SeTe₂Zn₃ [P3m1], (0001) plane strained biaxially by +1% by HSE06@PBE => calculated direct gap Eg,dir 1.472 eV
O₃PbRb₂ [Cmc2₁] by HSE06@PBE => calculated direct gap Eg,dir 2.649 eV
ordered Mg₀.₅Zn₀.₅O [C2/m], at 10 GPa by PBE0@PBE => calculated direct gap Eg,dir 5.475 eV [experimental value: Mg0.5Zn0.5O (alloy, P63mc): band gap = 4.5 eV (film)]
ordered BaZr₀.₅Ti₀.₅O₃ [Fm3̄m], at 7.5 GPa by GW (G0W0@PBE) => calculated direct gap Eg,dir 3.821 eV
15R-carborundum by PBE => calculated direct gap Eg,dir 3.258 eV [experimental value: SiC (cubic, F-43m): smallest direct gap = 6.0 eV (300 K)]
ordered ZnTe₀.₇₅S₀.₂₅ [Cm], uniaxial strain ε = +3% along [010] by HSE06@PBE => calculated direct gap Eg,dir 1.403 eV
ordered PbTe₀.₅S₀.₅ [R3̄m] by HSE06 => calculated direct gap Eg,dir 0.929 eV
ordered Sn₀.₁Si₀.₄Ge₀.₅ [I4̄], uniaxial strain ε = -1.6% along [001] by GFN1-xTB (tight binding) => calculated direct gap Eg,dir 0.984 eV
CdSnGe2O7 [C2], -2% uniaxial strain along [100] by LAK => calculated direct gap Eg,dir 2.979 eV
GeSb₂Se₂Te₂, sheet by HSEsol => calculated direct gap Eg,dir 0.749 eV
c-boron nitride by TPSS => calculated direct gap Eg,dir 9.215 eV [experimental value: BN (hexagonal (layered), P63/mmc): smallest direct gap = 6.42 eV (film, 300 K, photocurrent excitation spectroscopy)]
ordered Si₀.₅Ge₀.₅ [R3̄m], uniaxial strain ε = +2% along [112̄0] by HSE06@PBE => calculated direct gap Eg,dir 0.906 eV